Computed values

HSE06@PBE predicts that monoclinic La3YO6 (lanthanum yttrium oxide) (space group No. 6) (-1.5% (001) biaxial strain) has a theoretical band-gap energy of 5.47 eV. HSE06@PBE predicts that monoclinic ordered Mg0.25Zn0.75S (space group No. 6) has a theoretical band-gap energy of 3.53 eV. When Mg0.25Zn0.75S (alloy, P63mc) is measured, the band gap is 3.95 eV (film, 300 K, optical transmission). LDA (VWN) predicts that a sheet of As1 Cl1 Cu1 Ga1 has a theoretical band-gap energy of 0.00 eV. LDA (VWN) gives trigonal ordered SnS1.5Se0.5 (space group No. 156) a theoretical band-gap energy of 0.46 eV. HSE06@PBE predicts that tetragonal Ba2HfZrO6 (barium hafnium zirconium oxide) (space group No. 123) has a theoretical band-gap energy of 5.11 eV. SCAN predicts that WAg (space group Cmmm) has a theoretical band-gap energy of 0.00 eV. PBE predicts that trigonal Rb2PtGe2 (rubidium platinum germanide) (space group No. 164) has a theoretical band-gap energy of 0.00 eV. HSE06 gives Ge2BiSbTe5 (space group R3m) (at 6 GPa) a theoretical band-gap energy of 0.00 eV. HSEsol gives rhombohedral ordered Ga0.75Al0.25Bi (space group No. 160) a theoretical band-gap energy of 0.00 eV. mBJ predicts that HfZrO4 (space group R-3m) has a theoretical band-gap energy of 4.75 eV. PBE+D2 gives Mo3VS4Se4 (space group P3m1) a theoretical band-gap energy of 0.00 eV. r2SCAN+rVV10 predicts that rhombohedral zinc tin nitride (ZnSnN2) (space group No. 160) (+2% (0001) biaxial strain) has a theoretical band-gap energy of 0.00 eV.